Computed values

formula; symmetry; system; measured; functional; remark; result
Se (elemental selenium); No. 152; under biaxial strain of -1% in the (0001) plane; "unstrained Se (grey hexagonal, P3121): a = 4.366, c = 4.959 Å; unstrained Se (hexagonal (metallic), P3121): density = 4.79 g/cm³"; PBE+D3(BJ); -; "lattice constant a 4.017 Å; lattice constant c 5.161 Å; density 5.456 g/cm³; mean distance to the nearest neighbour 2.448 Å; shortest distance from Se to its first shell of neighbours 2.448 Å; longest distance from Se to its first shell of neighbours 2.448 Å"
AlPS4 (aluminium thiophosphate); No. 23; biaxially strained by +2.4% in the (001) plane, cell otherwise fixed; -; r2SCAN+D3(BJ); -; calculated band gap 2.88 eV
Ti2CN; No. 59; +1.6% axial strain in the [010] direction; -; GFN1-xTB (tight binding); -; volume 9.6 Å³ per atom
cadmium zinc oxide (CdZn2O3); No. 186; -; -; MACE-MPA-0 (machine-learned potential); -; "elastic constant C44 23.08 GPa; Poisson's ratio (Hill average) 0.377; longitudinal speed of sound in a polycrystal 5.078 km/s; transverse speed of sound in a polycrystal 2.256 km/s; elastic Debye temperature 315.7 K"
ordered Cs0.5Na0.5PbBr3; No. 123; -; -; HSE06@PBE; -; calculated band gap 2.15 eV
SnSi2O6; No. 21; at 2.5 GPa; -; GGA-PBE; -; electron effective mass 0.64 electron masses
SrCN2 (strontium carbodiimide); No. 166; -; -; PET-OMat-S (machine-learned potential); -; volume 10.5 Å³ per atom
high tridymite (silicon(IV) oxide); -; at 4 GPa; SiO2 (P63/mmc) at ambient pressure: volume = 15.23 Å³/atom (diffraction); r2SCAN meta-GGA; -; volume 16.5 Å³ per atom
Li; Fm-3m; -; -; DFT-LDA; -; "density of states within about 0.4 eV of the Fermi level 0.472 states/eV per atom; energy relative to the R-3m structure 4.16 meV/atom"
BeCl2 (beryllium dichloride); No. 152; -; BeCl2 (phase not stated): formation enthalpy = -490.4 kJ/mol, or -1.694 eV/atom (298.15 K); GGA-PBE; -; formation energy -1.41 eV per atom
4H-metallic silver; -; initial symmetry P63/mmc; volume = 18.04 Å³/atom (diffraction); PW91; -; volume 17.7 Å³ per atom
TlAlF4 (thallium tetrafluoroaluminate); No. 140; biaxially strained by +1.5% in the (110) plane, cell otherwise fixed; -; PW91; -; calculated band gap 4.15 eV
PbCNi3; No. 221; keeping the MgCNi3 lattice; -; GGA-PBEsol; -; calculated band gap 0.00 eV
ilmenite-type zinc tin trioxide; No. 148; under biaxial strain of -0.5% in the (10-10) plane; -; GGA-PBEsol; -; "energy relative to the unstrained cell 0.512 meV/atom; mean in-plane stress, positive in tension -1.180 GPa"
niobium zirconium nitride (NbZr3N4); No. 65; under +6.75% shear between [001] and [100]; -; RPBE; -; calculated band gap 0.00 eV
Hf3ZrO8; I-42m; -1.2% biaxial strain in the (100) plane; -; GGA-PBE; doubtful; hole mass (harmonic mean over directions) 1.562 m_e
sodium hafnium molybdenum oxide (Na2HfMoO6); No. 146; -; -; PET-OMAD-S (machine-learned potential); -; bulk modulus 123 GPa
AlB2N3; No. 36; at 16 GPa; -; optB88-vdW; doubtful; hole mass (harmonic mean over directions) 1.223 m_e
In; Im-3m; +1% uniaxial strain along [111]; unstrained In (I4/mmm): volume = 26.02 Å³/atom (diffraction); MS2; -; volume 25.7 Å³ per atom
hafnium tin oxide (HfSnO4); No. 115; at 3 GPa; -; CHGNet 0.3.0 (machine-learned potential); -; volume 11.4 Å³ per atom
Ir-Rh-Al compound IrRh4Al5; No. 83; -; -; PET-OMat-S (machine-learned potential); -; formation energy -1.06 eV per atom
rock salt rubidium iodide; No. 225; -; a = 7.341 Å (rock-salt), density = 3.55 g/cm³ (NaCl type); GGA-PBE; -; "lattice constant a 7.492 Å; density 3.354 g/cm³; mean distance to the nearest neighbour 3.746 Å"
hafnium ruthenium vanadium sulfide (HfRuV2S8); No. 10; -; -; GGA-PBE; -; density of states within about 0.4 eV of the Fermi level 0.627 states/eV per atom
C3Si; P-4m2; -; -; DFT-LDA; -; calculated smallest direct gap 1.691 eV
Fe-Co-Ni-Au compound FeCo2Ni4Au; No. 25; -; -; vdW-DF2; -; "density of states within about 0.2 eV of the Fermi level 0.950 states/eV per atom; spin polarisation near the Fermi level -69.44 %; largest spin moment on one atom 2.649 μB"
cubic hafnium(IV) oxide; -; -; HfO2 (hafnia): formation enthalpy = -1113 kJ/mol (298.15 K); GGA-PBEsol; doubtful: it includes the strain energy of another functional's geometry; formation energy -3.50 eV per atom
terbium nickel silicide (TbNi4Si); No. 65; under biaxial strain of -0.5% in the (001) plane; -; PET-OMat-S (machine-learned potential); -; volume 13.5 Å³ per atom
HgAs2O6; No. 162; under biaxial strain of +0.75% in the (0001) plane; -; PET-OMat-S (machine-learned potential); -; "energy relative to the unstrained cell 1.435 meV/atom; mean in-plane stress, positive in tension 2.520 GPa"
ordered W0.75Mo0.25Se2; No. 25; +2.4% axial strain in the [010] direction; -; GGA-PBE; doubtful; electron effective mass 0.77 electron masses
Fe2Co3Pd3; P-4m2; -; -; SevenNet-l3i5 (machine-learned potential); doubtful: it relaxed to a cell whose proportions differ from the given one's by over 8%; formation energy 0.02 eV per atom
GdScO3; Pnma; +1.6% uniaxial strain along [010]; "GdScO3 (orthorhombic perovskite, Pnma): a = 5.481, c = 7.929 Å (Pbnm setting, on the paper's own axes); unstrained GdScO3 (perovskite, Pnma): density = 6.638 g/cm³ (from unit-cell volume)"; GGA-PBEsol; -; "lattice constant a 5.702 Å; lattice constant b 8.035 Å; lattice constant c 5.429 Å; density 6.681 g/cm³; mean distance to the nearest neighbour 2.123 Å; shortest distance from Gd to its first shell of neighbours 2.252 Å"
Al3P2As; No. 44; biaxially strained by +2.4% in the (001) plane, cell otherwise fixed; -; DFT-LDA; -; static dielectric constant 11.2